## zinc tungsten oxide (ZnWO4) (P21/c, No. 14), (010) surface plane, 11.7 Å film
WC results
electron affinity: 4.84 eV

## potassium bismuth disulfide (KBiS2) (P-3m1, No. 164), (11-20) surface plane, 8.1 Å film
HSE06 results
ionization energy: 4.96 eV

## Ga3Bi (P63/mmc, No. 194)
r2SCAN results
remark: doubtful: it relaxed to a cell whose proportions differ from the given one's by over 8%; without LO-TO splitting
highest zone-center phonon: 166 cm⁻¹

## CdI2-type silicon(IV) sulfide, substitutional Ru on the Si site (Ru_Si), 1 in 9
LDA results
remark: doubtful: the moment doesn't fit the electron count, so bands are partly filled on this k-mesh
net spin moment of the cell: 1.56 μB
largest spin moment on one atom: 0.760 μB

## Al2Ga2NPAs2 (C2, No. 5)
HSE06 results
volume: 18.5 Å³ per atom

## TiMoB4 (P6/mmm), neutral Mo vacancy, 24-atom cell
r2SCAN+SOC results
density of states within about 0.4 eV of the Fermi level: 0.275 states/eV per atom

## Ba5Cr5O14 (P-3m1, No. 164), substitutional Mo on the Cr site (Mo_Cr) (site 3 of 3), 1 in 5
HSE12 results
remark: not the ground state; doubtful: the run may have ended in a false, metastable or unconverged electronic or spin state
theoretical widest gap near the Fermi level: 2.613 eV
theoretical gap between filled and empty levels: 2.613 eV
net spin moment of the cell: 10 μB

## Sr3NiAu (C2/m, No. 12), (010) surface plane, 8.2 Å film
HSE06 results
remark: doubtful: it includes the strain energy of another functional's geometry
surface energy: 0.51 J/m²

## K3BiO4 (P-1, No. 2), neutral missing K atom (v_K) (site 1 of 3), 32-atom cell, from the pure elements
LDA results
remark: doubtful: it includes the strain energy of another functional's geometry
formation energy: 4.60 eV

## zirconium(IV) sulfide (ZrS2) (P63mc, No. 186), substitutional Y on the Zr site (Y_Zr), 1 in 8
rVV10 results
theoretical widest gap near the Fermi level: 0.765 eV
theoretical gap between filled and empty levels: 0.000 eV
measured: undoped ZrS2 (1T, P-3m1): band gap = 1.7 eV

## Mn2Fe3Co2 (C2/m, No. 12), (110) surface plane, 7.6 Å film
PBEsol results
surface energy: 3.08 J/m²

## RuCo4Ni (Amm2), (110) surface, 4.3 Å film
PBEsol results
surface energy: 3.03 J/m²

## NiPd3Pt4Bi8 (P-3m1, No. 164)
r2SCAN results
volume: 22.5 Å³ per atom

## FePd2Cu (P4/mmm, No. 123), (110) surface plane, 3.8 Å film
PBEsol+DMFT results
largest lasting moment of a d shell in the paramagnet: 2.999 μB
largest instantaneous moment of a d shell: 3.083 μB

## In5Ga3Sb8 (P1, No. 1), substitutional Ge on the Ga site (Ge_Ga) (site 3 of 3), 1 in 6
LDA results
remark: doubtful: it includes the strain energy of another functional's geometry
substitution energy: 0.84 eV

## BaGeP2 (I-42d, No. 122), (110) surface plane, 15.2 Å film
HSE06 results
electron affinity: 2.66 eV

## Co6BSn2 (Fm-3m, No. 225)
PBEsol results
magnetic moment: 0.07 μB per atom

## Np4As3P (Im-3m, No. 229)
PBEsol results
magnetic moment: 1.95 μB per atom

## RbKBrI (P4/mmm, No. 123), (110) surface plane, 6.9 Å film
PBEsol results
ionization energy: 5.81 eV

## Ga8N5P3 (P3m1, No. 156), substitutional As on the N site (As_N) (site 1 of 5), 1 in 15
PET-OMat-S (machine-learned potential) results
substitution energy: 0.50 eV

## Al3As2Sb (Pmn21)
PBEsol results
lowest optical phonon at the zone centre (negative if imaginary): 52.43 cm⁻¹

## AlSnS2 (I4/mcm)
HSE06 results
theoretical band gap: 0.00 eV

## IrNi5 (P-62m, No. 189), neutral missing Ni atom (v_Ni) (next to 3 Ir and 9 Ni), 36-atom cell
PBEsol results
density of states within about 0.4 eV of the Fermi level: 1.529 states/eV per atom
spin polarisation near the Fermi level: -40.86 %
net spin moment of the cell: 23.06 μB
largest spin moment on one atom: 0.752 μB

## Zr3Ta3Al2C4 (P3m1, No. 156), neutral missing Ta atom (v_Ta) (site 1 of 3), 36-atom cell, from the pure elements
PBEsol results
formation energy: 4.32 eV